DFT results

Task: estimate the r2SCAN result for tetragonal Ca₃La₂Fe₂Nb₂As₂N₆S (I4/mmm, no. 139).
Answer: bulk modulus 98 GPa

Task: estimate the r2SCAN+rVV10 result for hexagonal MoAgSbS (P6₃mc, no. 186).
Answer: formation energy -0.24 eV/atom

Q: What does r2SCAN give for CuAl2-type Cr₂B?
A: The volume is 9.2 Å³/atom.
Measurements on Cr2B (I4/mcm) find a volume of 9.67 Å³/atom (diffraction).

Q: What does AFQMC on cohesion (with the RPA's size correction) give for tetragonal MgZn₃O₄ (I4/mmm, no. 139)?
A: The cohesive energy by AFQMC is 4.08 eV per atom and the share of the cohesive energy that comes from correlation is 39 %.

Task: estimate the r2SCAN+rVV10 result for tetragonal Mn₄Fe₃Sb₃ (I4/mmm, no. 139) (remark: the magnetic order is undecided).
Answer: largest atomic moment 3.53 μB, magnetisation 0.21 T, size of the spin polarisation at Fermi level 21 % and lead of parallel spins over the best other order -5 meV per magnetic atom

Task: estimate the r2SCAN result for monoclinic CuHg₃AlO₅ (P2₁, no. 4).
Answer: magnetic moment 0.00 μB/atom

Q: What does r2SCAN give for the (102̄) face of monoclinic MgNiTi₄N₆ (P2₁/m, no. 11)?
A: The surface energy is 1.26 J/m2.

Q: What does r2SCAN give for rhombohedral Sc₂Be₂C₂S (R3̄m, no. 166)?
A: The density is 3.37 g/cm³, the energy above competing phases is 33 meV/atom and the cohesive energy is 5.81 eV/atom.

Q: What does r2SCAN give for orthorhombic Nb₂HgZn₂Al₂Si₂ (Cmcm, no. 63)?
A: The volume is 16.4 Å³/atom.

Task: estimate the r2SCAN+rVV10 result for the (110) face of L12 Fe₃Ge.
Answer: work function 4.10 eV

Q: What does r2SCAN give for cubic BiPO₄ (P2₁3, no. 198)?
A: The shear modulus is 40 GPa and the Young's modulus is 96 GPa.

Q: What does r2SCAN give for Mn2Ni2SbAs (F-43m)?
A: The largest atomic moment is 3.83 μB, the magnetisation is 0.99 T, the size of the spin polarisation at Fermi level is 68 % and the lead of parallel spins over the best other order is 171 meV per magnetic atom.

Task: estimate the r2SCAN result for Mn2NiPtSi2 (Pmc21).
Answer: formation energy -0.59 eV/atom

Q: What does r2SCAN+rVV10 give for monoclinic Cu₃Sn₂O₅ (P2₁/c, no. 14)?
A: The density is 7.38 g/cm³, the energy above competing phases is 81 meV/atom, the cohesive energy is 4.61 eV/atom and the states at Fermi level is 0.13 per eV per atom.

Task: estimate the PBEsol result for rhombohedral Al₂S₃ (R3̄c, no. 167).
Answer: shear modulus 56 GPa and Young's modulus 143 GPa

Task: estimate the r2SCAN result for rhombohedral Sc₇N (R3̄m, no. 166).
Answer: volume 21.8 Å³/atom